We ran DFT-PBE on ordered InP₀.₂As₀.₄Sb₀.₄ (R3m, rhombohedral) (under 1 GPa) and found that its cell volume per atom is 30.9 A^3/atom.
When Li2O (Fm-3m) (+2% biaxial strain in the (111) plane) is calculated with rigid-ion Morse (force field), the cell volume per atom is 8.4 A^3/atom. In the lab, unstrained Li2O (Fm-3m) shows a volume of 8.23 Å³/atom (diffraction).
We ran DFT-PBEsol on HfMoN₂ (P6̄m2, hexagonal) and found that its density is 11.73 g cm⁻³, its average distance from each atom to its closest neighbor is 2.189 Å, its lattice constant a is 2.928 Å, its cell parameter along the c axis is 5.766 Å and its mean bond length between the Hf site and its 6 nearest neighbours is 2.291 Å.
We ran DFT-PBE on Sc₂Co₅B₄ (Pbam, orthorhombic) and found that its lattice constant a is 7.999 Å, its lattice parameter b is 9.118 Å and its cell parameter along the c axis is 2.992 Å.
We ran MS2 on a sheet of WReS₄ (remark: doubtful: it includes the strain energy of another functional's geometry) and found that its formation energy is -0.54 eV per atom.
When ZrN (P63/mmc) is calculated with DFT (LDA), the density of states within about 0.2 eV of the Fermi energy is 0.256 states/eV per atom.
When cubic CsSnBr₃ (Pm3̄m, cubic) (uniaxially strained by -1% along [110]) is calculated with GLLB-SC, the average electron effective mass is 0.19 m0.
We ran DFT-PBE on ordered Hf₀.₅Ti₀.₅O₂ (P4̄2₁m, tetragonal) and found that its average electronic part of the relative permittivity is 6.085, its n_∞ (orientational average) is 2.467 and its optical birefringence (extraordinary minus ordinary) is 0.150. When Hf0.5Ti0.5O2 (orthorhombic, Pbcn) is measured, the refractive index is 2.08 (film, at 550 nm, as deposited, XPS Hf:Ti 0.48:0.52).
We ran DFT (r2SCAN) on Ag₆AsPS₆ (R3, rhombohedral) (uniaxially strained by +1.2% along [0001]) and found that its orientationally averaged effective hole mass (harmonic average) is 0.573 m0.
When MgGeO₂ (P4/nmm, tetragonal) is calculated with hybrid DFT (HSE06), the calculated bandgap is 2.15 eV.
When NaScF4 (P-6) is calculated with DFT-PBEsol, the calculated smallest valence-to-conduction band gap at the same k-point is 6.056 eV.
We ran DFT (LDA) on ordered Ba₀.₅Sr₀.₅ZrO₃ (R3m, rhombohedral) and found that its cell volume per atom is 14.1 A^3/atom.
When Ba₂RuTaO₆ (P4/mmm, tetragonal) ((001) plane strained biaxially by +3.6%) is calculated with DFT-PBE, the density of states within about 0.2 eV of the Fermi energy is 0.275 states/eV per atom, the spin polarisation near the Fermi level is -55.01 % and the maximum spin magnetic moment on a single atom is 0.741 μB.
We ran SevenNet-0+D3(BJ) (machine-learned potential) on BiSbSTe2 (R3m) and found that its cell volume per atom is 29.7 A^3/atom.
We ran DFT (r2SCAN) on Ti2PtPdSi2 (Pmn21) (+3% biaxial strain in the (100) plane) and found that its cell volume per atom is 15.2 A^3/atom.
When Sc4InGaN6 (Cm) is calculated with DFT-PBEsol, the cell volume per atom is 11.2 A^3/atom.
We ran DFT-PBEsol on Ni2Ge (P63/mmc) (+3% uniaxial strain along [0001], other dimensions held) and found that its calculated bandgap is 0.00 eV.
When YAgSTe (Pmm2) is calculated with PET-OMat-S+D3(BJ) (machine-learned potential), the Hill shear modulus is 26.41 GPa, the Young's modulus (Voigt–Reuss–Hill average) is 66.90 GPa, the ν (Hill average) is 0.267, the longitudinal sound velocity v_l (polycrystalline) is 3.712 km/s, the S-wave velocity of the polycrystalline material is 2.093 km/s and the Θ_D (elastic) is 238.5 K.
When PbZn4Se5 (I4/mmm) is calculated with MACE-MPA-0 (machine-learned potential), the formation energy is -0.37 eV per atom.
When Zn2Ge2AsP3 (C2) (at 3 GPa) is calculated with HSE06@PBE, the calculated bandgap is 1.77 eV.
We ran optB88-vdW on Ta₄VC₅ (R3̄m, rhombohedral) and found that its density of states within about 0.2 eV of the Fermi energy is 0.389 states/eV per atom.
When ordered Al₀.₇₅Ga₀.₂₅N (P3m1, trigonal) ([11̄00], [0001] shear strain component = +3%) is calculated with DFT-PBE, the calculated smallest valence-to-conduction band gap at the same k-point is 3.107 eV. As measured, Al0.75Ga0.25N (alloy, wurtzite, P63mc) has a band gap of 5.25 eV (film, 300 K, deep-UV photoluminescence).
We ran DFT-PBE on a sheet of VReSe₄ (keeping the VReS₄ lattice) and found that its VBM depth below vacuum is 4.98 eV.
We ran MACE-MPA-0 (machine-learned potential) on ScGaO₃ (Pnma, orthorhombic) and found that its energy relative to the C2/m phase is -8.18 meV per atom.
We ran PET-OMAD-S+D3(BJ) (machine-learned potential) on ordered Ge₀.₅Si₂.₅N₄ (Pm, monoclinic) and found that its cell volume per atom is 10.6 A^3/atom.
We ran DFT (LDA) on ordered PbS₀.₅Se₀.₅ (R3̄m, rhombohedral) and found that its cell volume per atom is 25.7 A^3/atom.
We ran SevenNet-0 (machine-learned potential) on Pb2ZrHfO6 (P4/mmm) (remark: without LO-TO splitting) and found that its highest-frequency Γ mode without LO–TO splitting is 737 cm-1.
When Be₃ZnO₄ (I4̄2m, tetragonal) ((001) plane strained biaxially by +0.5%) is calculated with DFT-PBEsol, the lattice constant a is 4.046 Å, the cell parameter along the c axis is 7.808 Å, the density is 4.064 g cm⁻³, the average distance from each atom to its closest neighbor is 1.697 Å, the d_min(O–first shell) is 1.655 Å and the largest O–ligand distance in the first coordination shell is 1.688 Å.
When Ti₄NbN₅ (C2/m, monoclinic) ((010) plane strained biaxially by +2%) is calculated with LAK, the density of states within about 0.2 eV of the Fermi energy is 0.430 states/eV per atom.
We ran DFT-PBEsol on ordered Ge₂.₅Si₀.₅N₄ (Pm, monoclinic) ((001) plane strained biaxially by -1.2%) and found that its cell volume per atom is 11.9 A^3/atom.
When CuAlO2 (R3m) is calculated with SevenNet-0 (machine-learned potential), the elastic constant C44 is 27.52 GPa.
When MgBeO₂ (P3m1, trigonal) (uniaxially strained by +1.5% along [11̄00]) is calculated with HSE06@PBE, the calculated bandgap is 6.26 eV.